formula  space group  system  lab value  functional  result
AgMnAs₂O₇  P2₁/c  -  -  r²SCAN+U  bulk modulus B 73 GPa
Ba₃Sc₂O₅Te  P4/mmm  -  -  AFQMC on cohesion (with the RPA's size correction)  AFQMC atomization energy per atom 5.87 eV atom⁻¹; proportion of the cohesion energy arising from correlation effects 33 %
Na2Se  P63/mmc  -  Na2Se (cubic, Fm-3m): formation enthalpy -343 kJ/mol (298 K)  DFT (r2SCAN)  enthalpy of formation -1.18 eV atom⁻¹
Cu2SnS3  Cc  -  -  hybrid DFT (HSE06)  calculated energy gap 0.59 eV
Zr₂IrAl₃  P6₃/mmc  -  -  r²SCAN+DMFT at 600 K with a fixed double counting  magnetic-ion contribution to the states at the poorer edge of the DMFT gap (0 if there is no gap or a wide band sets it) 0.00 %
Bi₁₂TiO₂₀  I23  -  -  DFT (r2SCAN)  total magnetic moment per atom 0.00 μB per atom
CsKTe₃  Cmc2₁  (010) face  -  DFT (r2SCAN)  surface formation energy 0.17 J m-2
15R-ZnS  R3m  -  -  HSE06+D3  total magnetic moment per atom 0.00 μB per atom
CaGeO₃ wollastonite  -  -  volume 14.31 Å³/atom (diffraction)  DFT (r2SCAN)  volume 14.5 Å3/atom
Ba₄BeSi₂N₆  Fddd  without spin polarization  -  r²SCAN+rVV10  mass density 5.38 g cm⁻³; cohesive energy per atom 5.06 eV atom⁻¹
Te₄O₉  R-3  -  -  hybrid DFT (HSE06)  calculated energy gap 3.57 eV
Sc₂Ni₆B  Fm-3m  -  -  DFT (r2SCAN)  volume 11.8 Å3/atom
Ti₃C₂N  Immm  (103) face  -  DFT (r2SCAN)  work function Φ 3.69 eV
NaMgSb  P4/nmm  -  volume 27.57 Å³/atom (diffraction)  DFT (r2SCAN)  volume 27.4 Å3/atom
ScAu₂Al  Fm-3m  -  -  DFT (r2SCAN)  shear modulus of elasticity 22 GPa; modulus of elasticity 64 GPa
MnGa₄  Pnnm  -  -  DFT (r2SCAN)  mass density 6.09 g cm⁻³; decomposition energy (negative if stable) 109 meV atom⁻¹; cohesive energy per atom 2.95 eV atom⁻¹; DOS at the Fermi level 0.27 per eV per atom